Computed values

Formula  Space group  System  Method  Volume [Å³ per atom]  expt.
LaAlSe2  Cm  pressure: 1.5 GPa  SCAN+rVV10  24.2  -
ScAg2GaS4  C2  I-4-ordered  PET-MAD-S 1.6 (machine-learned potential)  22.9  -
TiCr2NbO8  C222  at 3 GPa  DFT (r2SCAN)  11.3  -
Cs2SrSe2O8  R-3m  -  DFT (LDA)  16.5  -
Zr2Ta2NbFe  C2/m  -  DFT-PBEsol  18.1  -
SrMoO4  I41/amd  -  DFT (r2SCAN)  16.8  SrMoO4 (I41/a): volume = 14.59 Å³/atom (diffraction)
PbMg5S4Se2  P3m1  -  BEEF-vdW  26.1  -
C15 NbCo2  -  uniaxially strained by +1.5% along [001]  PET-OMat-S (machine-learned potential)  12.7  unstrained NbCo2 (Fd-3m): volume = 12.95 Å³/atom (diffraction)
C8H7BrO2Ru  P-1  -  r2SCAN+rVV10  11.6  volume = 12.71 Å³/atom (298 K, diffraction)
SrZrSeO6  P312  -  PET-OMat-S (machine-learned potential)  14.4  -
Cd2InSbO6  R3  -  optPBE-vdW  13.1  -
NiGa2O4  Imma  -  DFT-PBEsol  10.1  -
BaLuTe2H  P4/mmm  -  PET-MAD-S 1.6 (machine-learned potential)  29.9  -
ordered NiGe0.5Si0.5  Pmc21  -  DFT (r2SCAN)  12.6  -
K2MgZrSe3S  P1  -  DFT-PBEsol  24.8  -
Mn5Pd  P-62m  -  optB88-vdW  11.4  -
YSc2GaC  P4/mmm  -  MACE-MPA-0 (machine-learned potential)  19.5  -
Lu6TeO12  R-3  -  DFT (r2SCAN)  12.9  -
NaBa2PtO6  P4/mmm  -  SevenNet-0 (machine-learned potential)  14.8  -
Cu4Zn3  I4/mmm  -  DFT-PBEsol  12.3  -
YRu3AlSn  P63/mmc  -  optPBE-vdW  18.6  -
CoNi4Al5  P3m1  -  DFT (LDA)  12.1  -
AgBiSiSe4  P1  -  DFT-PBEsol  26.6  -
Ca2BiI  P3m1  -  DFT (LDA)  37.3  -